HSE06 run on P4RuSi4 [P1] finished: calculated Eg^dir = 1.44 eV
HSE06 run on Na7LiGe2O8 [P1] finished: calculated Eg^dir = 4.78 eV
r2SCAN+U+rVV10 run on Mn2O4Sr [C2221] finished: calculated Eg^dir = 1.48 eV
r2SCAN+rVV10 run on Ba3P2Se8 [C2/c] finished: calculated Eg^dir = 1.59 eV
r2SCAN+D4 run on F2HISi [P21] finished: calculated Eg^dir = 5.23 eV
HSEsol run on Cs2MgPt2Se4 [Fmmm] finished: calculated Eg^dir = 2.09 eV, crystal density = 6.14 g/cm³
HSE06 run on Hg2HfF8 [I-42m] finished: calculated Eg^dir = 4.87 eV
HSE06 run on Ba4FI4N [Pban] finished: calculated Eg^dir = 2.50 eV
HSE06 run on AuF4Na [I4/mcm] finished: calculated Eg^dir = 4.24 eV
HSE06 run on ordered Cs1.5Rb0.5O [R-3m] finished: calculated Eg^dir = 1.67 eV
HSE06 run on Cl6RaSn [R-3] finished: calculated Eg^dir = 4.06 eV
r²SCAN run on CCaO3 [P-1] finished: calculated Eg^dir = 5.71 eV
r²SCAN run on Cu2O [Pn-3m] finished: calculated Eg^dir = 0.79 eV; vs experiment: band gap = 2.17 eV (cuprite)
HSE06 run on cubic O3RbTa finished: calculated Eg^dir = 3.94 eV
HSE06 run on AsCdHgI [Pmma] finished: calculated Eg^dir = 2.07 eV
r²SCAN run on BaO6PbTi2 [I4mm] finished: calculated Eg^dir = 2.51 eV
HSE06 run on Br6Li2Po [P-31m] finished: calculated Eg^dir = 3.48 eV
HSE06 run on Ag2BaSiTe4 [I-42m] finished: calculated Eg^dir = 0.79 eV, crystal density = 5.71 g/cm³, decomposition energy (negative if stable) = -19 meV per atom
r²SCAN run on S3TiTl2 [P21/m] finished: calculated Eg^dir = 0.64 eV
HSE06 run on NbO3Tl [I41md] finished: calculated Eg^dir = 2.21 eV
HSE06 run on AuIK2 [Fm-3m] finished: calculated Eg^dir = 2.95 eV
r2SCAN+rVV10 run on Cs2Ag3InTe4 [P42/mcm] finished: calculated Eg^dir = 1.14 eV
HSE06 run on As4CaMg5 [P-3m1] finished: calculated Eg^dir = 2.03 eV
HSE06 run on AsCuSr [P63/mmc] finished: calculated Eg^dir = 0.96 eV
r2SCAN+rVV10 run on rock salt ClTl finished: calculated Eg^dir = 2.51 eV; vs experiment: ClTl (Pm-3m): smallest direct gap = 3.42 eV
HSE06 run on Ca3GaAs3 [Pnma] finished: calculated Eg^dir = 1.01 eV
r2SCAN+D4 run on S4V2Zr [C2/m] finished: calculated Eg^dir = 0.41 eV
r2SCANh run on CuGaGe2N4 [I-4] finished: calculated Eg^dir = 1.62 eV, crystal density = 6.30 g/cm³, decomposition energy (negative if stable) = 59 meV per atom
HSE06 run on La2O2Se [P-3m1] finished: calculated Eg^dir = 3.63 eV
HSE06 run on AuCl2CsI [I4/mmm] finished: calculated Eg^dir = 2.22 eV, crystal density = 4.49 g/cm³, decomposition energy (negative if stable) = 24 meV per atom
r²SCAN run on MnVO3 [R-3] finished: calculated Eg^dir = 0.35 eV
r²SCAN run on CsF3Zn [Pm-3m] finished: calculated Eg^dir = 5.33 eV